Simulation summary

Calculations on Lu3AsSe3 in #160 with PET-OMat-S (machine-learned potential) yield a formation enthalpy of -1.5 eV/atom.
Calculations on VZrS2Se2 in #156 with r2SCAN meta-GGA (remark: doubtful: it includes the strain energy of another functional's geometry) yield a formation enthalpy of -1.2 eV/atom.
With SCAN, we obtain for CuFe in #187 (remark: doubtful: it includes the strain energy of another functional's geometry) a formation enthalpy of 0.1 eV/atom. Experimentally, CuFe (alloy, Fm-3m) has a formation enthalpy of 25.99 kJ/mol (DSC heat of decomposition into Fe and Cu).
Calculations on Mg2CdSn5Se8 in #6 with r2SCAN meta-GGA (remark: doubtful: it includes the strain energy of another functional's geometry) yield a formation enthalpy of -0.6 eV/atom.
With DFT (PBE), we obtain for WNb3O8 in #47 a formation enthalpy of -2.4 eV/atom.
Calculations on Ga3Al2Sb5 in C2 with MACE-MPA-0 (machine-learned potential) yield a formation enthalpy of -0.2 eV/atom.
Calculations on K4Bi3 in Cmcm with PBE+D3(BJ) (remark: doubtful: it includes the strain energy of another functional's geometry) yield a formation enthalpy of -0.3 eV/atom.
With DFT (PBEsol), we obtain for NbMo3N4 in #187 (P-6m2 ordered phase, 12% dissimilar pairs) (remark: doubtful: it includes the strain energy of another functional's geometry) a formation enthalpy of -0.8 eV/atom.
With DFT (PBE), we obtain for Ta2PbSi in Pmn21 a formation enthalpy of 0.4 eV/atom.
With PET-OMat-S (machine-learned potential), we obtain for CGeSi10 in #8 a formation enthalpy of 0.2 eV/atom.
With TPSS, we obtain for KLiNb2O6 in #155 (remark: doubtful: it includes the strain energy of another functional's geometry) a formation enthalpy of -2.5 eV/atom.
With DFT (PBE), we obtain for LiCl in P63mc a formation enthalpy of -1.9 eV/atom. In experiments on LiCl (Fm-3m), the formation enthalpy is -408.5 kJ/mol, or -2.117 eV/atom (compiled standard enthalpy).
With SevenNet-l3i5 (machine-learned potential), we obtain for Ge3Sb4 in #220 a formation enthalpy of 0.2 eV/atom.
With PBE+D3(BJ), we obtain for Ti2CO2 in #119 a formation enthalpy of -1.8 eV/atom.
With r2SCAN meta-GGA, we obtain for HfSnSi2O8 in #119 a formation enthalpy of -2.9 eV/atom.
With LAK, we obtain for CaLi9Co2 in #191 (remark: doubtful: it includes the strain energy of another functional's geometry) a formation enthalpy of 0.3 eV/atom.
With PBE+D3(BJ), we obtain for SrHgPBr in Pmm2 a formation enthalpy of -0.9 eV/atom.
With DFT (PBE), we obtain for Y6V4Rh13 in #229 a formation enthalpy of -0.6 eV/atom.
Calculations on Hf3V2Al3 in #193 with DFT (PBEsol) yield a formation enthalpy of -0.3 eV/atom.
With SevenNet-0 (machine-learned potential), we obtain for Fe2MnNi in #166 a formation enthalpy of 0.0 eV/atom.
With DFT (PBE), we obtain for HfNb2Fe3Ga6 in #71 a formation enthalpy of -0.3 eV/atom.
Calculations on AuAsSn2O6 in #25 with DFT (PBEsol) yield a formation enthalpy of -1.0 eV/atom.
With PET-OMat-S (machine-learned potential), we obtain for Pb4SeS3 in #221 a formation enthalpy of -0.5 eV/atom.
With r2SCAN meta-GGA, we obtain for Si3GeO8 in #1 a formation enthalpy of -2.6 eV/atom.
With SevenNet-l3i5 (machine-learned potential), we obtain for MnFe2Pd4Co5 in Pmm2 a formation enthalpy of 0.0 eV/atom.
With DFT (PBE), we obtain for CoCu in #187 a formation enthalpy of 0.2 eV/atom.
Calculations on MgCd2Zn5Te8 in #156 with SevenNet-0 (machine-learned potential) yield a formation enthalpy of -0.5 eV/atom.
With PET-OMat-S (machine-learned potential), we obtain for Ta3AlC2 MAX phase a formation enthalpy of -0.6 eV/atom.
Calculations on Li3Fe4SbO8 in #12 with PBE+U yield a formation enthalpy of -1.9 eV/atom.
With DFT (PBEsol), we obtain for MgCaZn2O4 in #111 (remark: doubtful: it includes the strain energy of another functional's geometry) a formation enthalpy of -2.1 eV/atom.
With SCAN, we obtain for Ga5Al2NAs6 in #8 (remark: doubtful: it includes the strain energy of another functional's geometry) a formation enthalpy of -0.4 eV/atom.
With optB88-vdW, we obtain for CsKAgScCl6 in F-43m (remark: doubtful: it includes the strain energy of another functional's geometry) a formation enthalpy of -2.2 eV/atom.